Task: estimate the HSEsol result for Al15BiSb8As8 (space group C2, #5).
Answer: bandgap calculated with spin–orbit coupling (SOC) 0.40 eV, density ρ 4.37 g/cm³ and formation energy with respect to competing phases 67 meV/atom

Q: What does r²SCAN+U+rVV10 give for FePO4 (iron phosphate) (space group P-1, #2)?
A: The B_0 is 42 GPa.
As measured, FePO4 (P3121) has a bulk modulus of 24.2 GPa (high-pressure neutron powder diffraction).